Simulation summary

| Crystal | Symmetry | System | Method | Remark | Result | expt. |
|---|---|---|---|---|---|---|
| AlB2N2P | I-4m2 | - | DFT (PBE) | - | calculated bandgap 1.1 eV | - |
| Li3Sb | Fm-3m | at 4.5 GPa | PBE+D3(BJ) | - | cell volume per atom 15 A^3/atom | Li3Sb (Fm-3m) at ambient pressure: volume = 17.75 Å³/atom (diffraction) |
| HfZr3Al2C2 | P3m1 | - | PET-OMat-S (machine-learned potential) | - | minimum optical phonon frequency ω$_{min}$ at the Γ point (imaginary modes negative) 58.96 cm⁻¹ | - |
| KO$_{3}$Cl phase II | - | - | PBE+D3 | - | cell volume per atom 16 A^3/atom | KO3Cl (P21/m): volume = 17.05 Å³/atom (diffraction) |
| InBN2 | P-4m2 | +0.5% biaxial strain in the (001) plane | GW (G₀W₀@PBEsol) | - | calculated smallest valence-to-conduction band gap at the same k-point 1.647 eV | - |
| Li$_{3}$Au | Fm-3m | - | PET-OMAD-S (machine-learned potential) | without LO-TO splitting | top zone-centre optical mode 375 cm⁻¹ | - |
| YNiSb | F-43m | - | DFT (PBEsol) | - | calculated smallest valence-to-conduction band gap at the same k-point 1.265 eV | - |
| HfMoVC$_{2}$ | R3m | - | DFT (r2SCAN) | - | C33 461.0 GPa; C44 120.4 GPa; Drude ħω_p (rms average over x, y and z) 3.915 eV; Drude ħω_p (ab-plane component) 3.970 eV; ω$_{p}$ ∥ c 3.800 eV; direction-averaged resistivity scaling figure of merit (ρ$_{0λ}$) 17.14 10⁻¹⁶ Ω m² | - |
| ordered Cd$_{0.5}$Zn$_{0.5}$Se | P-4m2 | -2% [001] uniaxial strain | Stillinger-Weber (force field) | - | cell volume per atom 25 A^3/atom | - |
| Ti$_{2}$NbCN$_{2}$ | P3m1 | - | PET-OMat-S (machine-learned potential) | - | C44 164.8 GPa; Poisson's ratio from the Hill-averaged bulk and shear moduli 0.263; polycrystalline longitudinal sound velocity 8.683 km/s; v$_{t}$ (polycrystal) 4.926 km/s; θ$_{D}$ from elastic constants 749.8 K | - |
| L12 ZrIr$_{3}$ | Pm-3m | - | DFT (PBE) | - | bulk elastic modulus 271 GPa | - |
| BAl2P3 | Imm2 | - | DFT (PBEsol) | - | cell volume per atom 17 A^3/atom | - |
| sphalerite zinc selenide | - | at 1.5 gigapascals | Stillinger-Weber (force field) | - | cell volume per atom 22 A^3/atom | ZnSe (F-43m) at ambient pressure: volume = 22.76 Å³/atom (diffraction) |
| SnH$_{2}$ | I4/mmm | - | DFT-LDA | - | cell volume per atom 12 A^3/atom | - |
| SrLi | Pm-3m | - | PBE+SOC | - | cell volume per atom 37 A^3/atom | - |
| distrontium silicide | Pnma | - | HSEsol | - | calculated smallest valence-to-conduction band gap at the same k-point 0.727 eV | - |